compound, symmetry, system, method, remark, result, measured
La-Au-Ga-Al compound LaAuGa2Al4, "P4/mmm, no. 123", -, DFT (r2SCAN), -, DOS within ~0.4 eV of EF 0.230 states/eV per atom, -
CaV3O8 (calcium vanadium oxide), "C2/m, no. 12", -, vdW-DF2, -, DOS within ~0.4 eV of EF 0.295 states/eV per atom; spin polarization near EF 84.77 %; maximum local spin moment 0.832 μB, -
C15 TaV2, Fd-3m, "Na substituting for Ta, 1 in 8", N12, doubtful, DOS within ~0.4 eV of EF 1.241 states/eV per atom, -
D019 Fe3Ge, -, -, DFT-PBEsol, -, DOS within ~0.4 eV of EF 0.862 states/eV per atom; spin polarization near EF -22.10 %; maximum local spin moment 2.109 μB, "ordered moment = 2 μB (hexagonal kagome, Mn3Sn type, for Fe)"
Cd6S5Se, "Pmmm, no. 47", "substitutional I on the S site (I_S) (site 3 of 3), 1 out of 20", DFT-PBEsol, -, DOS within ~0.4 eV of EF 0.052 states/eV per atom, -
ZrCoC (zirconium cobalt carbide), "P-62m, no. 189", -, BEEF-vdW, -, DOS within ~0.4 eV of EF 0.479 states/eV per atom; spin polarization near EF -15.00 %; maximum local spin moment 0.917 μB, -
HfTa4Nb2C7 (hafnium tantalum niobium carbide), "C2/m, no. 12", "neutral Ta-site vacancy (V_Ta) (site 2 of 2), supercell of 28 atoms", DFT-PBEsol, -, DOS within ~0.4 eV of EF 0.269 states/eV per atom, -
TiNbGe (titanium niobium germanide), "P4/nmm, no. 129", "substitutional Mg on the Ti site (Mg_Ti), 1 out of 8", r²SCAN+rVV10, -, DOS within ~0.4 eV of EF 0.669 states/eV per atom, -
Zr-Ti-Al compound ZrTi2Al5, "I4/mmm, no. 139", -, DFT (r2SCAN), -, DOS within ~0.4 eV of EF 0.480 states/eV per atom, -
Pd2Sn, Pnma, "Al substituting for Sn, 1 in 8", r²SCAN+D3(BJ)+SOC, -, DOS within ~0.4 eV of EF 0.315 states/eV per atom, -
La4Cu2O (lanthanum copper oxide), "I4/mmm, no. 139", "substitutional S on the O site (S_O), 1 out of 5", DFT (r2SCAN), -, DOS within ~0.4 eV of EF 0.808 states/eV per atom, -
Pt-Ni-Al compound Pt3NiAl5, "P3m1, no. 156", "substitutional Ga on the Al site (Ga_Al) (site 4 of 5), 1 out of 20", DFT (r2SCAN), -, DOS within ~0.4 eV of EF 0.505 states/eV per atom, -
As2NNi2Sr2, "C2/m, no. 12", "substitutional Sn on the As site (Sn_As), 1 out of 8", hybrid DFT (HSE06), -, DOS within ~0.4 eV of EF 0.397 states/eV per atom, -
V3Cr, P4/mmm, -, DFT (r2SCAN), -, DOS within ~0.4 eV of EF 1.340 states/eV per atom, -
TaNb3VN5, P3m1, "neutral Nb vacancy (site 1 of 3), 40-atom cell", DFT-PBEsol, -, DOS within ~0.4 eV of EF 0.252 states/eV per atom, -
SrPtCuAl5, Imm2, -, r²SCAN+SOC, -, DOS within ~0.4 eV of EF 0.262 states/eV per atom, -
Zr3AlC2 MAX phase, P63/mmc, "Sn substituting for Al, 1 in 6", DFT-PBEsol, -, DOS within ~0.4 eV of EF 0.291 states/eV per atom, -
As3S4Sc8Se, "R-3m, no. 166", "substitutional Te on the S site (Te_S) (site 1 of 2), 1 out of 8", DFT (r2SCAN), -, DOS within ~0.4 eV of EF 0.442 states/eV per atom, -
Ba2TiRuO6 (barium titanium ruthenium oxide), "I4/mmm, no. 139", -, BEEF-vdW, -, DOS within ~0.4 eV of EF 0.276 states/eV per atom; spin polarization near EF -67.64 %; maximum local spin moment 1.359 μB, -
Ca-Pt-In-Al compound Ca2Pt3InAl4, "P-4m2, no. 115", -, hybrid DFT (HSE06), -, DOS within ~0.4 eV of EF 0.392 states/eV per atom, -
Cs-Na-Bi compound CsNa2Bi, "P-3m1, no. 164", -, DFT-PBEsol, -, DOS within ~0.4 eV of EF 0.375 states/eV per atom, -
ScMoCr4, F-43m, "Co substituting for Cr, 6.25% Co", DFT (r2SCAN), -, DOS within ~0.4 eV of EF 0.863 states/eV per atom, -
Hf-Ag-Zn compound HfAgZn14, "Amm2, no. 38", "neutral Zn-site vacancy (V_Zn) (next to 1 Ag, 1 Hf and 12 Zn), supercell of 32 atoms", DFT-PBEsol, -, DOS within ~0.4 eV of EF 0.316 states/eV per atom, -
PtPd2In, P4/mmm, "Au substituting for Pd, 25% Au", AM05, -, DOS within ~0.4 eV of EF 0.563 states/eV per atom, -